Simulation summary

GGA-PBE gives cubic titanium in Im3̄m (remark: doubtful: the cell is unstable against strain in DFT) an elastic stiffness constant C11 of 92.26 GPa, an elastic stiffness constant C12 of 113.7 GPa and an elastic stiffness constant C44 of 40.68 GPa. GGA-PBEsol gives monoclinic Zn₆S₂Se₃Te in Cm (under uniaxial strain of -2.4% in the [010] direction) an atomic volume of 21.9 Å³/atom. revTPSS predicts that orthorhombic Pb₃SnZr₂O₉ in Cmmm (pressure: 12 GPa) (remark: doubtful) has an effective mass of electrons of 0.28 m_e. GGA-PBE predicts that tetragonal Fe₂CoPd in P4/mmm has a density of electronic states g(E) within roughly 0.2 eV on either side of the Fermi level of 0.745 states/eV per atom, a Fermi-surface average of vF of 3.319 10⁵ m/s, a spin polarization around the Fermi energy of -61.77 % and a largest on-site spin moment of 2.823 μB. GGA-PBEsol gives HfWTi2O8 in C222 (+3% biaxial strain in the (001) plane, other dimensions held) (remark: doubtful) an E_strain of 23.41 meV atom⁻¹. r2SCAN meta-GGA gives a free-standing 2D crystal of BiSbSeTe₂ (remark: doubtful) an IP of 5.24 eV. r2SCAN meta-GGA predicts that monoclinic Ti₂V₂Si₃Ge in Pm has a formation energy of -0.53 eV per atom. EAM (force field) predicts that trigonal Fe₃CoPt₂ in P3m1 has a polycrystalline shear modulus in the Voigt-Reuss-Hill approximation of 44.98 GPa, a Young's modulus E in the Hill approximation of 124.2 GPa, an elastic stiffness constant C11 of 238.0 GPa, an elastic stiffness constant C12 of 172.7 GPa, an elastic stiffness constant C13 of 120.0 GPa and an elastic stiffness constant C33 of 261.5 GPa. GGA-PBEsol gives CuPt-ordered In₀.₅Ga₀.₅As (biaxially strained by +2.4% in the (0001) plane) an E_strain of 10.90 meV atom⁻¹ and a mean in-plane normal stress in the tension-positive convention of 2.844 GPa. GGA-PBE gives monoclinic ordered Hf₀.₂₅Ti₀.₇₅O₂ in P2/m (biaxially strained by -1.5% in the (001) plane) (remark: doubtful) an effective mass of electrons of 0.88 m_e. PBE+D3(BJ) gives trigonal VSnSe₄ in P3̄m1 (remark: doubtful: the average over energy may be far from the value at the Fermi level itself, and can even change the other way) a density of electronic states g(E) within roughly 0.2 eV on either side of the Fermi level of 0.432 states/eV per atom. In experiments on SrTiO3 (Pm-3m), the electron mass is 1.5 mₑ (a cyclotron mass, at a low temperature, by quantum oscillations, on electron-doped single crystals). GGA-PBEsol predicts that tetragonal STO in P4mm (biaxially strained by +1.6% in the (001) plane, cell otherwise fixed) has an effective mass of electrons of 0.57 m_e. PBEsol+D3(BJ) gives Ge3Sn2SiN8 in Pm (+1% uniaxial strain along [100]) an effective mass of electrons of 0.24 m_e. GGA-PBEsol gives trigonal Pb₂HgI₆ in P3m1 a mh* (harmonic average over directions) of 0.890 m_e. r2SCAN meta-GGA predicts that a free-standing 2D crystal of MgAu₂SiS₄ has a computed bandgap energy of 2.32 eV. GGA-PBEsol predicts that AlTaN2O in C2/m has a formation energy of -1.49 eV per atom.